With PET-MAD-S 1.6 (machine-learned potential), we obtain for a neutral Ti-on-Zr antisite (Ti_Zr) in ordered Zr0.25Ti0.75Si0.75Ge0.25 [Pm, monoclinic] (32-atom cell, chemical potentials of the pure elements) a formation energy of 0.34 eV. Calculations on zirconium mononitride [P6_3/mmc, hexagonal] with PET-OMAD-S (machine-learned potential) yield a formation enthalpy of -1.94 eV per atom. In the lab, ZrN (cubic, Fm-3m) shows a formation enthalpy of -368.2 kJ/mol, or -1.908 eV/atom (298 K). With GFN1-xTB (tight binding), we obtain for a neutral Nb vacancy in NbWS3Se [P3m1] (24-atom cell) an electronic density of states near the Fermi level (within about 0.4 eV) of 0.532 states/eV per atom. With DFT-LDA, we obtain for Si3Ge [P-4m2] a calculated widest band gap in the vicinity of the Fermi level of 0.269 eV and a calculated gap between the highest occupied and lowest unoccupied levels of 0.269 eV. Calculations on the (111) surface of Ni [Fm-3m] (6.0 Å film) with DFT (PBEsol) yield a specific surface energy of 2.31 J m⁻². Experimentally, Ni (Fm-3m) has a mean surface energy of 1.94 J/m² (at melting point, in vacuum, zero creep). With r2SCAN meta-GGA, we obtain for a sheet of WS2 [P63/mmc] (2 layers) an ionization potential of 5.43 eV. Measurements on WS2 (R3m) find an ionisation energy of 5.74 eV (film, 1 layer). With PBE+D3, we obtain for neutral Cu in an interstitial position (Cu_i) in zincblende gallium bismide [F-43m, cubic] (supercell size: 32 atoms, chemical potential limit: Ga-rich) (remark: doubtful: it includes the strain energy of another functional's geometry) a formation energy of 1.11 eV. Calculations on ScInSiGeO7 [P1] with DFT (PBE) (remark: doubtful: it includes the strain energy of another functional's geometry) yield a formation enthalpy of -2.36 eV per atom. With DFT (PBEsol), we obtain for In on the Al site (In_Al) in Au4Al [R-3m, rhombohedral] (on 1 of 7 sublattice sites) a substitution energy of 1.03 eV. With PBE+D3(BJ), we obtain for a neutral vacancy on the Te sublattice (V_Te) in indium(II) telluride [P6_3/mmc, hexagonal] (32-atom supercell) a mean outward relaxation of the nearest neighbours around the defect of -0.348 Å and a maximum host-atom displacement Δr_max of 0.359 Å. With DFT (PBE), we obtain for a (001)-oriented ordered Zr0.5Ti0.5O2 surface [P2/c, monoclinic] (10.3 Å thick film) an ionization potential of 6.20 eV. With PBE+D3(BJ), we obtain for Bi3SbSe3Te3 [Cm, monoclinic] a formation enthalpy of -0.28 eV per atom.